tetragonal Hf3Se (110) [I-4], 15.3 Å thick film by AM05 -> electronic density of states near the Fermi level (within about 0.2 eV) 0.792 states/eV per atom
orthorhombic indium vanadate by GGA-PBEsol -> calculated widest band gap in the vicinity of the Fermi level 3.132 eV, calculated E_LUMO − E_HOMO 3.132 eV
rhombohedral La2ZnVO6 (11-20) [R-3], 5.6 Å thick film by HSE12 -> magnetic moment 0.10 Bohr magnetons per atom
tetragonal MgAuZn2 (100) [I-4m2], 8.1 Å thick film by rev-vdW-DF2 -> calculated Eg 0.00 eV
LaRh2Si2 [I4/mmm] by r²SCAN -> ΔHf -1.14 eV per atom
hexagonal ZrCr6P4 [P-6m2] by GGA-PBEsol -> electronic density of states near the Fermi level (within about 0.4 eV) 1.086 states/eV per atom
tetragonal Pd2CuIn [P4/mmm] by HSE -> electronic density of states near the Fermi level (within about 0.4 eV) 0.199 states/eV per atom
tetragonal MoIr2Co (100) [I4/mmm], 5.7 Å thick film by HSE -> magnetic moment 0.69 Bohr magnetons per atom
rhombohedral Mg2SeTe [R3m], S_Se center, on 1 of 16 sublattice sites by r²SCAN -> lattice parameter a 4.377 Å, c 21.52 Å, average distance from the dopant site to its 4 nearest neighbors 2.522 Å, volume change per atom -0.443 %
In5GaTeSe5, nanosheet by HSE12 -> calculated widest band gap in the vicinity of the Fermi level 2.476 eV, calculated E_LUMO − E_HOMO 2.476 eV
tetragonal MgCd6ZnSe8 [I-4m2], S_Se center (next to 3 Cd and 1 Mg), on 1 of 16 sublattice sites by HSE (remark: doubtful) -> ΔE_sub -0.10 eV
triclinic Ti2Nb8Ge3Si3 [P1], neutral Ti_Si center (site 1 of 2), 32 atoms/cell by optB88-vdW -> electronic density of states near the Fermi level (within about 0.4 eV) 0.703 states/eV per atom
scheelite-type CaMoO4 [I41/a], S substituting for O, 1 in 16 by DD-RSH-CAM -> calculated widest band gap in the vicinity of the Fermi level 4.855 eV, calculated E_LUMO − E_HOMO 4.855 eV; vs lab value: undoped CaMoO4 (tetragonal scheelite, I41/a): band gap 3.79 eV (powder, UV-vis diffuse reflectance)
BaRhPdSb2, (100) film, about 9 Å thick (on the ordered crystal's own axes), with Ni for the outermost Rh by HSE -> electron work function 3.91 eV
orthorhombic gallium fluoride [Cmcm], neutral V_F center (site 2 of 4), 24 atoms/cell by r²SCAN -> total spin moment per cell 1 μ_B, highest spin moment of any atom 0.078 μ_B
V3IrRh [Cmmm] by MACE-MPA-0 (machine-learned potential) -> ΔHf -0.30 eV per atom
CsRbBa2AsSb [P4mm] by PET-OMat-S (machine-learned potential) -> average volume per atom 49.9 Å³/atom
YInZnS3 [Cmcm], neutral Y-on-Zn antisite, 36-atom cell, from the pure elements by GGA-PBEsol (remark: doubtful: the cell's symmetry or starting geometry may have kept it from a lower structure) -> formation energy E_f -0.96 eV
tetragonal Au9Ag2Sn [P4/mmm] by HSEsol -> electronic density of states near the Fermi level (within about 0.4 eV) 0.277 states/eV per atom
tetragonal Cu2ZrF8 (101) [I422], 14.1 Å thick film by r2SCAN+D3(BJ)-ATM -> calculated Eg 1.49 eV
SrRhGe2Si [I4mm], neutral Sr vacancy, 45-atom cell, from the pure elements by r²SCAN -> formation energy E_f 3.95 eV
triclinic Rb2AgPS4 (001) [P-1], 10.1 Å thick film by HSE -> ⟨dNN⟩ 2.430 Å, distance between the top and bottom atomic planes of the slab 8.310 Å, minimum atomic pair distance r_min 2.016 Å
orthorhombic Sc2PbZrO6 [Pmn21], F_O center (site 1 of 4), on 1 of 24 sublattice sites by GGA-PBEsol -> ΔE_sub 1.11 eV
hexagonal yttrium fluoroselenide [P63/mmc] by HISS -> calculated smallest direct gap 3.116 eV